Calculated properties

We ran HISS on the (110) face-centered cubic zirconium surface (thickness t = 7.9 Å) and found that its calculated Eg is 0.00 eV. Experiment gives bulk Zr (P63/mmc) a band gap of 0 eV (a metal, no gap).